Calculated properties

When Co2Fe5Pd3 in #10 is calculated with r²SCAN, the net moment is 2.03 μB/atom.

When U3O8 in #162 is calculated with PBEsol, the density is 9.541 g/cm³, the mean distance to the nearest neighbour is 2.118 Å, the lattice constant a is 6.401 Å, the lattice constant c is 4.131 Å and the shortest distance from U to another atom is 2.065 Å. Experiment gives U3O8 (P-31m) a = 6.815, c = 4.136 Å (diffraction). Experiment gives U3O8 (phase not stated) a density of 8.38 g/cm³ (298 K, orthorhombic).

We ran HSE06 on CoO in #216 (ferromagnetic alignment) (remark: doubtful) and found that its calculated band gap is 1.54 eV.

We ran LDA on FeRu4In5 in #123 and found that its net moment is 0.21 μB/atom.

When AgLi2PSe4 in #121 is calculated with PET-MAD-S 1.6+D3(BJ) (machine-learned potential), the volume is 22.5 Å³/atom.

When C4H20B4Cl2N2O6 in #2 (pressurized to 3 GPa) is calculated with rVV10, the volume is 8.1 Å³/atom.

We ran optB88-vdW on La2SiBr2 in R-3m and found that its lowest optical phonon at the zone centre (negative if imaginary) is 66.24 cm⁻¹.

When Sr2Au3AlGe4 in #115 (uniaxial strain ∥ [001]: +1.6%) is calculated with LAK, the density of states within about 0.2 eV of the Fermi level is 0.278 states/eV per atom.

We ran HSEsol on WSe2 in #187 (pressurized to 1 GPa) and found that its calculated band gap is 1.48 eV. In the lab, WSe2 (2H) at ambient pressure shows a band gap of 1.2 eV (indirect, bulk, approximate).

We ran r²SCAN on Sr2MgTe3 in #164 and found that its mean electron mass is 0.37 m_e.

When RuGaH6 in #148 is calculated with PBEsol+SOC, the density of states within about 0.2 eV of the Fermi level is 0.586 states/eV per atom, the largest spin moment on one atom is 0.819 μB and the largest orbital moment on one atom, in size is 0.204 μB.

We ran PBEsol on B-Ta2O5 in #15 (-2% isotropic strain within the (100) plane) and found that its mean electron mass is 1.97 m_e.